Computed values

According to SOGGA, rhombohedral LaFeO3 (space group R-3c) has a formation energy per atom of -2.5 eV/atom. Experimentally, LaFeO3 (Pnma) has a formation enthalpy of -1351 kJ/mol, or -2.801 eV/atom (compiled experimental thermochemistry). According to PBEsol, Nb3Ti4Ge4 (space group Immm) has a formation energy per atom of -0.5 eV/atom. At the r2SCAN+rVV10 level, triclinic WSeBr2I2 (space group P1) shows a formation energy per atom of -0.6 eV/atom. At the SevenNet-0 (machine-learned potential) level, orthorhombic PdTa2O6 (space group Cmmm) shows a formation energy per atom of -2.2 eV/atom. At the MACE-MPA-0 (machine-learned potential) level, tetragonal Ti4CrS4 (space group I4/m) shows a formation energy per atom of -1.2 eV/atom. At the r2SCAN level, trigonal Ba2PbTe3 (space group P-3m1) shows a formation energy per atom of -1.6 eV/atom. At the LDA level, monoclinic Rb2PbCl4 (space group C2/m) (remark: doubtful: it includes the strain energy of another functional's geometry) shows a formation energy per atom of -1.8 eV/atom. According to MACE-MPA-0 (machine-learned potential), monoclinic HfPt2Se4Te2 (space group Cm) (remark: doubtful: it includes the strain energy of another functional's geometry) has a formation energy per atom of -0.6 eV/atom.